## β-Sn [I41/amd]
r2SCAN results
resistivity times mean free path, ρλ (in the basal plane): 8.160 10⁻¹⁶ Ω m²
resistivity times mean free path, ρλ (along c): 9.636 10⁻¹⁶ Ω m²

## rock-salt SrS [Fm-3m]
PET-OMat-S (machine-learned potential) results
volume: 27.9 Å³ per atom
lab value: volume 27.27 Å³/atom (diffraction)

## antifluorite Li2S [Fm-3m, no. 225], +1.2% equibiaxial strain in (111)
PBEsol results
volume: 15.4 Å³ per atom
lab value: unstrained Li2S (Fm-3m): volume 15.62 Å³/atom (diffraction)

## altaite (PbTe)
GFN1-xTB (tight binding) results
volume: 30.2 Å³ per atom
lab value: volume 33.61 Å³/atom (298 K, diffraction)

## antifluorite Rb2Se
LDA results
theoretical band gap: 1.64 eV

## TaVN2 [P-6m2]
PBEsol results
density of states within about 0.2 eV of the Fermi level: 0.091 states/eV per atom
shear modulus (Hill average): 255.6 GPa
Young's modulus (Hill average): 617.0 GPa
elastic constant C11: 647.9 GPa
elastic constant C12: 199.1 GPa
elastic constant C13: 148.6 GPa

## ZnSiN2 [R-3m, no. 166], uniaxial strain ∥ [1-100]: -1.5%
PBEsol results
volume: 8.5 Å³ per atom

## NaGaTe2 [I-42d]
LDA results
volume: 31.6 Å³ per atom

## beta-brass (CuZn) [Pm-3m], -2% biaxial strain in the (111) plane
MACE-MPA-0 (machine-learned potential) results
remark: without LO-TO splitting
top optical phonon: 213 cm⁻¹

## Ru3Al [Fm-3m, no. 225]
PBEsol results
density of states within about 0.2 eV of the Fermi level: 0.959 states/eV per atom
mean Fermi velocity: 2.193 10⁵ m/s
spin polarisation near the Fermi level: -3.29 %
largest spin moment on one atom: 0.832 μB

## B1 ScAs
CHGNet 0.3.0 (machine-learned potential) results
shear modulus (Hill average): 24.94 GPa
Young's modulus (Hill average): 67.63 GPa
elastic constant C11: 123.9 GPa
elastic constant C12: 55.48 GPa
elastic constant C44: 20.14 GPa
Poisson's ratio (Hill average): 0.356

## SrMg3O4 [Pm-3m, no. 221]
PBEsol results
density: 3.927 g/cm³
mean distance to the nearest neighbour: 2.281 Å
lattice constant a: 4.562 Å
mean distance from Sr to its 6 nearest neighbours: 2.281 Å
mean distance from Mg to its 6 nearest neighbours: 2.281 Å

## InGaAlP3 [P3m1, no. 156], uniaxial strain ∥ [0001]: +0.8%
GFN1-xTB (tight binding) results
energy relative to the unstrained cell: 0.526 meV/atom
uniaxial stress, positive in tension: 0.910 GPa

## β-SiC, +2.4% uniaxial deformation along [110], cell otherwise fixed
PBEsol results
remark: doubtful: differences from other cells or methods may come from unequal k-meshes, smearings or other settings
mean electron mass: 0.30 electron masses
lab value: unstrained SiC (3C, F-43m): electron mass 0.32 m_e (conductivity)

## ordered Ta0.5Nb0.5C [P-6m2, no. 187]
PBEsol results
energy of formation: -0.23 eV per atom

## CdTe, P = 1.5 GPa
MACE-MPA-0 (machine-learned potential) results
volume: 35.3 Å³ per atom
lab value: CdTe (F-43m) at ambient pressure: volume 34.01 Å³/atom (diffraction)

## zincblende BeSe, -2.25% equibiaxial strain in (001)
HSE06@PBE results
theoretical band gap: 3.19 eV
lab value: unstrained BeSe (adamantine, F-43m): band gap 4.3 eV (300 K)

## Sc2InN3 [I4/mmm], +1.2% uniaxial strain along [001]
TPSS results
theoretical smallest direct gap: 0.572 eV

## antifluorite Li2Se [Fm-3m, no. 225]
HSE06@PBE results
theoretical band gap: 3.77 eV

## Al, (110) biaxial strain, ε_∥ = +1%, ε_⊥ = 0
PBE results
density of states within about 0.2 eV of the Fermi level: 0.409 states/eV per atom
mean Fermi velocity: 14.40 10⁵ m/s
Drude plasma energy (mean over directions): 12.40 eV
resistivity times mean free path, ρλ (mean over directions): 5.082 10⁻¹⁶ Ω m²
lab value: unstrained Al (Fm-3m): plasma energy 15.1 eV (Drude plasma energy), product of resistivity and mean free path 7.6 10⁻¹⁶ Ω m² (single crystal, by Fuchs' model, residual resistivity against thickness)

## NiCuAl2 [P4/mmm, no. 123]
PET-OMat-S (machine-learned potential) results
elastic constant C44: 103.0 GPa
Poisson's ratio (Hill average): 0.321
longitudinal speed of sound in a polycrystal: 6.054 km/s
transverse speed of sound in a polycrystal: 3.108 km/s
elastic Debye temperature: 446.2 K

## BN [Fmm2, no. 42], (010) biaxial strain, ε_∥ = +3%, ε_⊥ = 0
rev-vdW-DF2 results
energy relative to the unstrained cell: 49.66 meV/atom
mean in-plane stress, positive in tension: 27.67 GPa

## rutile MgF2 [P42/mnm], at 3 GPa
HSE06 results
theoretical smallest direct gap: 9.604 eV
lab value: MgF2 (P42/mnm) at ambient pressure: optical gap 11.8 eV (single crystal, approximate one-photon absorption edge)

## wolframite-type ScTaO4 [P2/c]
PET-OMAD-S (machine-learned potential) results
volume: 11.6 Å³ per atom